Simulation summary

## willemite-II Si3N4 in I-43d
DFT (PBE) results
calculated band gap Eg: 4.14 eV
lab value: Si3N4 (amorphous): band gap = 5.0 eV (stoichiometric)

## rhombohedral AgHV2O6 in R3
DFT (PBE) results
calculated band gap Eg: 1.04 eV

## rhombohedral Na3SbSeS3 in R3m, (0001) plane strained biaxially by -2.25%
DFT-LDA results
calculated band gap Eg: 1.55 eV

## tetragonal ordered BaZr0.5Ti0.5O3 in P4/mmm
hybrid DFT (HSE06) results
calculated band gap Eg: 3.60 eV
lab value: BaZr0.5Ti0.5O3 (alloy, Pm-3m): band gap = 3.3 eV (diffuse reflectance)